Calculated properties

Formula & Symmetry & Case & Method & Calculated smallest direct gap [eV] & measured \\
\hline
Cs2SnGeI6 & P4/m, #83 & - & DFT-HSE06 & 1.004 & Cs2SnGeI6 (alloy, R3m): band gap = 1.5 eV (film, optical absorption) \\
Y3AlN4 & P-43m & - & DFT-PBE & 0.696 & - \\
zinc blende Si0.5Sn0.5 & - & - & DFT (LDA) & 0.409 & - \\
SrPbHfTiO6 & Pmm2 & -1.2% uniaxial strain along [100] & B3LYP & 4.761 & - \\
hexagonal YAlO3 & - & under biaxial strain of +3% in the (11-20) plane & PBE0@PBE & 6.075 & - \\
Pb4SnTe5 & C2/m, #12 & under biaxial strain of +1% in the (100) plane & mBJ & 0.869 & Pb0.8Sn0.2Te (alloy, Fm-3m): band gap = 0.21 eV (300 K, p-type, near-surface region, from extrapolation of capacitance curve, electrolyte capacitance-voltage) \\
double perovskite MgLa2TiO6 & - & [100] axis strained uniaxially by +2% & DFT-PBE & 3.171 & - \\
Sr2ZnN2 & I4/mmm, #139 & under biaxial strain of -1% in the (100) plane & HSE06@PBE & 1.772 & - \\